Simulation summary

Formula & Space group & Case & experiment & Method & Remark & Ionization energy [eV] \\
\hline
CdHgS2 & Pna21 & (100) surface, 3.6 Å film & - & TASK & - & 5.6 \\
Cd$_5$STe$_4$(010) surface & Cm & film thickness 4.5 Å & - & N12 & - & 5.3 \\
ReSeTe & - & free-standing 2D crystal & - & r²SCAN+D3(BJ) & - & 5.0 \\
SrSn$_2$Se$_3$(10$\bar{1}$0) surface & P$\bar{3}$m1 & film thickness 7.4 Å & - & PBEsol & - & 4.9 \\
Cs$_2$Po$_5$(001) surface & C2/m & film thickness 10.6 Å & - & HSE06 & - & 3.5 \\
Ag$_2$HgSiS$_3$Se(010) surface & Cm & film thickness 11.8 Å & - & HSE06 & - & 6.5 \\
RbMgSbBr6 & P312 & (11-20) surface, 14.1 Å film & - & SOGGA & - & 6.6 \\
NaAlH4 & I41/a & (101) surface, 13.5 Å film & - & TASK & - & 6.1 \\
MgSnO$_2$ & Pmm2 & free-standing 2D crystal, 1-layer-thick film & - & HISS & doubtful & 5.3 \\
Cu$_2$SnS$_3$(110) surface & Cmc2$_1$ & film thickness 11.4 Å & Cu2SnS3 (Cc): ionisation energy 5.18 eV (powder, photoemission yield spectroscopy) & HSE06 & - & 5.8 \\
BaBiS$_2$F(101) surface & P4/nmm & film thickness 11.8 Å & - & HSE06 & - & 4.6 \\
In$_2$GaAlSe$_6$(001) surface & C2/c & film thickness 5.3 Å & - & r2SCAN & - & 5.8 \\